Computed values

When orthorhombic-I ZrO2 (space group Pbca) is calculated with SevenNet-0 (machine-learned potential), the atomic volume is 12 Å³ per atom. In experiments on ZrO2 (P21/c), the volume is 11.72 Å³/atom (diffraction).
When CdGeAs2 (space group R3m) (at 12 GPa) is calculated with DFT (PBEsol), the atomic volume is 22 Å³ per atom.
We ran DFT (PBEsol) on Ag2ZnC4N4S4 (space group C2/c) (+0.75% uniaxial strain along [100]) and found that its atomic volume is 20 Å³ per atom. Experiment gives unstrained Ag2ZnC4N4S4 (C2/c) a volume of 19.50 Å³/atom (178 K, diffraction).
When Ga4TeSe3 (space group P3m1) (-1% biaxial strain in the (0001) plane) is calculated with RPBE+D3, the atomic volume is 27 Å³ per atom.
When orthorhombic SnSiO4 (space group Cmmm) (at 3 GPa) is calculated with DFT-LDA, the atomic volume is 10 Å³ per atom.
When monoclinic NiPtGe (space group Pm) (+2% uniaxial strain along [001]) is calculated with SevenNet-0 (machine-learned potential) (remark: doubtful: it relaxed to a cell whose proportions differ from the given one's by over 8%), the atomic volume is 14 Å³ per atom.
When quartz-type GeO2 is calculated with DFT (PBEsol), the atomic volume is 14 Å³ per atom. Experiment gives GeO2 (P3121) a volume of 13.54 Å³/atom (298 K, diffraction).
When trigonal Cd2SeTe (space group P3m1) is calculated with bond-order (force field), the atomic volume is 31 Å³ per atom.
We ran PET-MAD-S 1.6 (machine-learned potential) on HgZnSTe (space group R3m) (at 4 GPa) and found that its atomic volume is 25 Å³ per atom.
When AlB3N2P2 (space group P-6m2) is calculated with rev-vdW-DF2, the atomic volume is 14 Å³ per atom.
When triclinic ZrHfCl8 (space group P-1) is calculated with PET-MAD-S 1.6+D3(BJ) (machine-learned potential), the atomic volume is 27 Å³ per atom.
We ran DFT (PBEsol) on orthorhombic SnTi2SiO8 (space group Pmmm) (at 8 GPa) and found that its atomic volume is 10 Å³ per atom.
When monoclinic Si3C2 (space group Cm) (+1.6% uniaxial strain along [010]) is calculated with MEAM (force field) (remark: doubtful: it relaxed to a cell whose proportions differ from the given one's by over 8%), the atomic volume is 12 Å³ per atom.
We ran PET-OMAD-S (machine-learned potential) on trigonal ZrSi3O8 (space group P3) and found that its atomic volume is 19 Å³ per atom.
When orthorhombic PtHfSi (space group Pnma) (+2% biaxial strain in the (001) plane) is calculated with DFT (PBEsol), the atomic volume is 16 Å³ per atom. As measured, unstrained PtHfSi (Pnma) has a volume of 15.91 Å³/atom (diffraction).
When trigonal Mg3Se2Te (space group P-3m1) is calculated with DFT (PBE), the atomic volume is 23 Å³ per atom.
When rhombohedral AlMg (space group R-3m) is calculated with MS2, the atomic volume is 19 Å³ per atom.
We ran MACE-MPA-0 (machine-learned potential) on thiospinel CuTi2S4 (space group Fd-3m) (-2% biaxial strain in the (001) plane) and found that its atomic volume is 18 Å³ per atom. Experimentally, unstrained CuTi2S4 (Fd-3m) has a volume of 17.89 Å³/atom (293 K, diffraction).
When cubic Mg2AgAu (space group Fm-3m) is calculated with DFT (PBE), the atomic volume is 18 Å³ per atom.
When orthorhombic Au2Rb5CsGe8 (space group Pmm2) (-2.4% biaxial strain in the (001) plane) is calculated with DFT (PBEsol), the atomic volume is 31 Å³ per atom.
When tetragonal NiNa5SC2 (space group P4/mmm) is calculated with DFT (PBEsol), the atomic volume is 21 Å³ per atom.
We ran DFT (PBEsol) on monoclinic Pd3Pt5Si8 (space group Pm) (-1% uniaxial strain along [001]) and found that its atomic volume is 15 Å³ per atom.
We ran PET-OMAD-S (machine-learned potential) on monoclinic Ga4P2SbAs (space group Cm) and found that its atomic volume is 23 Å³ per atom.
We ran DFT (PBEsol) on orthorhombic TiZrSr2O6 (space group Amm2) (at 6 GPa) and found that its atomic volume is 13 Å³ per atom.